B3LYP run on In2PAs (P-4m2, No. 115), [001] axis strained by +2.25%, remaining dimensions unchanged finished: calculated smallest direct gap = 0.917 eV
r2SCAN meta-GGA run on BiCu3S3 (R-3) finished: calculated smallest direct gap = 0.942 eV [expt.: BiCu3S3 (P212121): smallest direct gap 1.18 eV (film, 80 K, optical absorption onset)]